Calculated properties

LDA gives a (100)-oriented slab of YInGaN3 (≈11-Å-thick layer, indices in the ordered crystal's lattice basis) an ionization energy of 6.03 eV.

HSE06 gives the (11-20) face of ScInSe2 (R-3m, #166) (5.8 Å slab) an ionization energy of 4.55 eV.

r2SCAN predicts that a two-dimensional crystal of LiH2N has an ionization energy of 4.61 eV.

HSE06 gives the (1 0 0) face of CsCdAs (P4/nmm, #129) (11.5 Å slab) an ionization energy of 3.18 eV.

PBEsol predicts that the (100) surface of Mg4MnSTe4 (I-4) (4.9 Å film) has an ionization energy of 5.32 eV.

PBEsol gives the (0 0 1) face of rock-salt tin selenide (14.9 Å slab) an ionization energy of 4.02 eV. In experiments on SnSe (orthorhombic (GeS-type, Pnma)), the ionisation energy is 4.92 eV ((100) face, XPS secondary cut-off).

r²SCAN+rVV10+SOC gives the (1 1 0) face of CaPtAs (Pmc2_1, #26) (11.7 Å slab) an ionization energy of 3.78 eV.

PBEsol predicts that the (11-20) face of MgBeZnTe3 (P3m1, #156) (6.4 Å slab) has an ionization energy of 5.45 eV.